DFT results

Crystal	Symmetry	System	Functional	Remark	Result	experimental value
As2 Ge1 Mg1	I-42d	pressure: 1 GPa	WC	-	mean electron effective mass 0.06 m_e	-
Co1 Mn4 Ni4 Pt1	P4/m	+3% (001) biaxial strain, out-of-plane dimension fixed	PBEsol	not the ground state	net magnetic moment 1.70 μB/atom	-
Co6 Ge3 Ni2 Si1	P3m1	-	r2SCAN	-	net magnetic moment 0.42 μB/atom	-
Fe1 V6 W1	Amm2	-0.5% equibiaxial strain in (001)	HISS	-	volume 12.9 Å³/atom	-
Pd2 Te3	R-3m	-	rev-vdW-DF2	-	density of states within about 0.2 eV of the Fermi level 0.403 states/eV per atom	-
Ga4GeSb2Se	I-42m	-	PBE0	-	volume 26.4 Å³/atom	-
Rh3Te4	C2/m	on the lattice of Ti3Te4	LDA	-	density of states within about 0.2 eV of the Fermi level 0.473 states/eV per atom	-
CH6BF4N3	R3m	pressure: 4 GPa	HSE06+D3	-	lattice constant a 7.215 Å; lattice constant c 7.684 Å; density 2.112 g/cm³; mean distance to the nearest neighbour 1.156 Å; shortest distance from F to its first shell of neighbours 1.381 Å; longest distance from F to its first shell of neighbours 1.403 Å	CH6BF4N3 (R3m) at ambient pressure: a = 7.452, c = 9.105 Å (diffraction)
Al2 Ni1 Pt1	Fm-3m	-	HSE03	-	volume 13.2 Å³/atom	-
Al4 Ge1 Ru6 Si1	C2/m	[100] axis strained uniaxially by +0.5%	r2SCAN	-	longest distance from Si to its first shell of neighbours 2.581 Å; mean transverse strain -0.131 %	-
Nb1 Sn1	I4/mmm	-	r2SCAN	-	formation energy -0.06 eV/atom	-
Hg2SeTe	C2	-	SevenNet-l3i5+D3(BJ) (machine-learned potential)	-	volume 32.2 Å³/atom	-